Calculated properties

Formula & Symmetry & System & Functional & Remark & Result & experimental value \\
\hline
In2SeS & R3m & - & rVV10 & without LO-TO splitting & top zone-centre optical mode 260 1/cm & - \\
Ta2O5 & Pmmn & - & PET-OMAD-S (machine-learned potential) & doubtful & cell volume per atom 13.8 Å³ per atom & Ta2O5 (Pmmm): volume = 12.73 Å³/atom (diffraction) \\
(100) indium surface & I4/mmm & 10.1 Å thick film & DFT-LDA & doubtful: it includes the strain energy of another functional's geometry & specific surface energy 0.51 J/m2 & In (I4/mmm): mean surface energy = 0.674 J/m² (high temperature, near melting point) \\
(10-10) sodium indate surface & R-3m & 5.7 Å thick film & WC & - & electron affinity (EA) 5.06 eV & - \\
(010) gallium surface & Cmce & 15.3 Å thick film & DFT (PBEsol) & - & E$_{vac}$ − E$_F$ 4.60 eV & Ga (Cmce): work function = 4.25 eV \\
Ga3Al2As2Sb3 & Cm & neutral Al vacancy (next to 3 As and 1 Sb), 30-atom cell, from the pure elements & r2SCAN meta-GGA & doubtful & formation energy 3.64 eV & - \\
CoNiAl2 & Pmma & (100) surface, 8.1 Å film & r2SCAN meta-GGA & doubtful: it includes the strain energy of another functional's geometry & specific surface energy 1.96 J/m2 & - \\
Pb4SnSeTe3S & Imm2 & - & DFT (PBE) & - & crystal density 7.444 g/cm^3; nearest-neighbor distance averaged over all atoms 3.088 Å; length of lattice vector a 4.462 Å; b-axis length 6.401 Å; cell length c 22.52 Å; avg. distance from Te to its 6 NNs 3.239 Å & - \\
CdAu$_2$Ca & - & (110) slab, approx. thickness 7 Å, In instead of the outermost Ca & DFT (PBEsol) & doubtful & D(E) averaged from about 0.2 eV below to about 0.2 eV above E$_F$ 0.300 states/eV per atom & - \\
ordered Sn$_{0.25}$Si$_{0.75}$ & R-3m & Sn-site In (In$_\text{Sn}$), substitution level 1/8 & r2SCAN meta-GGA & - & D(E) averaged from about 0.4 eV below to about 0.4 eV above E$_F$ 0.079 states/eV per atom & - \\
(11-20) InTlLi$_5$ surface & R3m & 6.8 Å thick film & WC & - & theoretical band gap 0.00 eV & - \\
Li2TaSbN4 & C2/m & (010) surface, 7.7 Å film & DFT-LDA & - & nearest-neighbor distance averaged over all atoms 2.030 Å; separation of the film's two opposite outermost atomic planes 6.234 Å; min. internuclear distance 1.936 Å & - \\